Compound; Space group; System; Functional; Remark; Result; experimental value
cubic TiMoCrMn; F-43m; -; DFT (r2SCAN); -; elastic constant C44 43.4 GPa; -
hexagonal LuAl3C3; P63/mmc; -; HSE06+SOC; -; intrinsic conductivity normalised by the relaxation time τ at 300 K 3.1e-06 ×10¹⁸ per Ω m s; -
monoclinic Li2TiVO4; P2/m; -; DFT (r2SCAN); -; slowest spin-wave velocity vsw 5.3 km s⁻¹; -
tetragonal MgBeSn2As4; I-4; H at an interstitial site; hybrid DFT (HSE06); -; "transition level (+/-) above Ev 0.92 eV; transition level (+/-) below Ec 0.35 eV"; -
Cu3Au2Zn4; C2/m; -; DFT (r2SCAN); -; "principal EFG component Vzz at the Au site -3.52 ×10²¹ V/m²; ηQ(Au) 0.68; absolute value of the nuclear quadrupole coupling constant of gold 46.6 MHz; highest zero-field quadrupole resonance frequency of the Au nuclei 25.0 MHz"; -
orthorhombic CaAu2SnSe4; I222; -; r2SCAN+rVV10; -; "principal EFG component Vzz at the Au site -44.2 ×10²¹ V/m²; ηQ(Au) 0.02"; -
rutile MgF2; P42/mnm; Cl on F's site; r2SCAN with HSE06 band edges; -; triple donor level (3+/2+) above Ev 0.03 eV; -
trigonal YMgAu2Ga2; P-3m1; -; DFT (r2SCAN); -; "principal EFG component Vzz at the Au site 22.6 ×10²¹ V/m²; ηQ(Au) 0.00; absolute value of the nuclear quadrupole coupling constant of gold 299 MHz"; -
VAlB4; Immm; -; r2SCAN+SOC; -; "magneto-crystalline anisotropy energy density K_MCA 0.0049 MJ/m³; E_MCA 0.0015 meV per magnetic atom"; -
orthorhombic Ca7IrN6; Ibam; iridium-193 Mössbauer spectra; DFT (r2SCAN); -; "Ir quadrupole splitting 4.69 mm/s; principal EFG component Vzz at the Ir site 30.3 ×10²¹ V/m²; ηQ(Ir) 0.15"; -
trigonal CaBi2O6; P-31m; p-type transport; HSE06+SOC; The holes are so heavy that they may hop rather than move in bands, which the calculation assumes; "thermoelectric power at 600 K and a carrier density of 1e+18 cm⁻³ 875 uV/K; thermoelectric power at 600 K and a carrier density of 1e+19 cm⁻³ 677 uV/K; thermoelectric power at 600 K and a carrier density of 1e+20 cm⁻³ 479 uV/K; thermoelectric power at 600 K and a carrier density of 1e+21 cm⁻³ 283 uV/K"; -
body-centered cubic Rb; -; -; rVV10; from a calculation that gave no moduli; "elastic constant C11 3.7 GPa; elastic constant C12 3.2 GPa; elastic constant C13 3.2 GPa; elastic constant C33 3.7 GPa; elastic constant C44 2.3 GPa; elastic constant C66 2.3 GPa"; C11 3.42 GPa (6 K), C12 2.44 GPa (single crystal, 298 K), C44 1.7 GPa (bcc, 298 K)
hexagonal SrAuAs; P63/mmc; -; DFT (r2SCAN); -; "absolute value of the nuclear quadrupole coupling constant of gold 601 MHz; highest zero-field quadrupole resonance frequency of the Au nuclei 300 MHz"; -
theta-Al2O3; -; vanadium-for-Al substitution, most favourable growth environment for this defect, position 4i, (x, y, z) = (0.34, 0, 0.18); r2SCAN with HSE06 band edges; further charges may be stable; "ΔEf(q = +2) with the Fermi energy at the VBM -3.25 eV; ΔEf(q = +1) with the Fermi energy at the VBM -2.25 eV; ΔEf(q = 0) with the Fermi energy at the VBM 0.33 eV; ΔEf(q = -1) with the Fermi energy at the VBM 5.16 eV"; -
orthorhombic HfTiCu4; Cmmm; -; DFT (r2SCAN); -; "Weiss temperature 46 K; spin-wave velocity along the fastest direction 25 km s⁻¹"; -
K3B6O10Cl; R3m; holes; HSE06+SOC; The holes are so heavy that they may hop rather than move in bands, which the calculation assumes; "thermoelectric power at 600 K and a carrier density of 1e+18 cm⁻³ 848 uV/K; thermoelectric power at 600 K and a carrier density of 1e+19 cm⁻³ 649 uV/K; thermoelectric power at 600 K and a carrier density of 1e+20 cm⁻³ 451 uV/K; thermoelectric power at 600 K and a carrier density of 1e+21 cm⁻³ 254 uV/K"; -
Y4RuIr2; R-3m; -; DFT (r2SCAN); -; "absolute value of the nuclear quadrupole coupling constant of iridium 44.0 MHz; highest zero-field quadrupole resonance frequency of the Ir nuclei 22.0 MHz"; -
tetragonal BaLaIr4Ge4; P4/mmm; -; DFT (r2SCAN); -; "principal EFG component Vzz at the Ir site 0.75 ×10²¹ V/m²; ηQ(Ir) 0.39; absolute value of the nuclear quadrupole coupling constant of iridium 14.8 MHz; highest zero-field quadrupole resonance frequency of the Ir nuclei 7.57 MHz"; -
tetragonal Ta5FeRu4; P4/mmm; -; r2SCAN+SOC; -; "magneto-crystalline anisotropy energy density K_MCA 0.69 MJ/m³; E_MCA 0.67 meV per magnetic atom"; -
marcasite FeTe2; Pnnm; -; HSE06+SOC; -; "intrinsic conductivity normalised by the relaxation time τ at 600 K 0.00028 ×10¹⁸ per Ω m s; intrinsic conductivity normalised by the relaxation time τ at 900 K 0.019 ×10¹⁸ per Ω m s"; -
BiCu3S3; P212121; on the r2SCAN structure; G₀W₀@r2SCAN; -; computed smallest direct band-gap energy Eg,dir 1.73 eV; BiCu3S3 (P212121): smallest direct gap 1.18 eV (film, 80 K, optical absorption onset)
monoclinic PaCl5; C2/c; p-type transport; r2SCAN+SOC; -; thermoelectric power at 300 K and a carrier density of 1e+21 cm⁻³ 102 uV/K; -
NbOF3; Aem2; -; r2SCAN+rVV10; -; "square root of the per-axis mean-square displacement (MSD) of Nb at 0 K 0.035 angstrom; square root of the per-axis mean-square displacement (MSD) of O at 0 K 0.062 angstrom; square root of the per-axis mean-square displacement (MSD) of F at 0 K 0.067 angstrom"; -
monoclinic ScCr2Te4; C2/m; -; r2SCAN+SOC; -; "Sc orbital moment for magnetization along [1 0 0.11] 0.005 μ_B; Cr orbital moment for magnetization along [1 0 0.11] 0.022 μ_B; Sc orbital magnetic moment (spin quantization axis along b) 0.003 μ_B; Cr orbital magnetic moment (spin quantization axis along b) 0.021 μ_B"; -